Simulation summary

Crystal & Space group & Case & Functional & Remark & Result & expt. \\
\hline
AgBr (silver bromide) & Fm$\bar{3}$m & on the lattice of AgCl & r2SCAN+D3(BJ) & without LO-TO splitting & highest-frequency Γ mode without LO–TO splitting 134 cm^-1 & unstrained AgBr (Fm-3m): highest zone-centre phonon = 85 cm⁻¹ (25 K, far-infrared reflection) \\
SiGe & Pm & - & GGA-PBEsol & - & lattice parameter along the a axis 6.804 angstrom; cell length b 3.930 angstrom; lattice constant c 6.805 angstrom; ρ$_{calc}$ 3.900 g cm⁻³; ⟨d$_{NN}$⟩ 2.385 angstrom; lattice angle β of the conventional cell 109.5 deg & - \\